Calculated properties

2H-tungsten diselenide (space group P6₃/mmc), -4.5% uniaxial strain along [0001] by PBE+D3(BJ) → volume 19.1 Å³ per atom; vs experiment: unstrained WSe2 (P63/mmc): volume = 20.26 Å³/atom (diffraction)
SiO2 (space group P6222), -1.2% biaxial strain in the (10-10) plane by PET-OMat-S (machine-learned potential) → volume 13.9 Å³ per atom; vs experiment: unstrained SiO2 (P6222): volume = 13.23 Å³/atom (diffraction)
hexagonal cadmium telluride by DFT (LDA) → volume 32.6 Å³ per atom; vs experiment: CdTe (F-43m): volume = 34.01 Å³/atom (diffraction)
K2Te3 (space group Pnma) by DFT-PBEsol → volume 36.1 Å³ per atom; vs experiment: volume = 38.32 Å³/atom (diffraction)
ordered W₀.₂₅Mo₀.₇₅Te₂ (space group Pm) by r²SCAN+D3(BJ) → volume 25.8 Å³ per atom
HfTi (space group Cmmm) by PBE+rVV10L → volume 19.6 Å³ per atom
HfSnO₄ (space group P2₁2₁2) by DFT (LDA) (remark: doubtful: it relaxed to a cell whose proportions differ from the given one's by over 8%) → volume 11.2 Å³ per atom
ordered NiPtGe₀.₅Si₁.₅ (space group Pm) by SevenNet-0 (machine-learned potential) → volume 14.1 Å³ per atom
FeNiTi2O6 (space group R3) by DFT-PBE → volume 10.4 Å³ per atom
Sn2PtSe6 (space group P-3m1), +2.4% uniaxial strain along [11-20] by DFT (LDA) → volume 23.1 Å³ per atom
Li₂CrF₆ (space group P4₂/mnm) by MACE-MPA-0 (machine-learned potential) → volume 11.2 Å³ per atom; vs experiment: Li2CrF6 (P21/c): volume = 10.38 Å³/atom (diffraction)
ordered Sc₀.₄In₀.₂Al₀.₄N (space group R3̄m) by DFT-r2SCAN → volume 10.4 Å³ per atom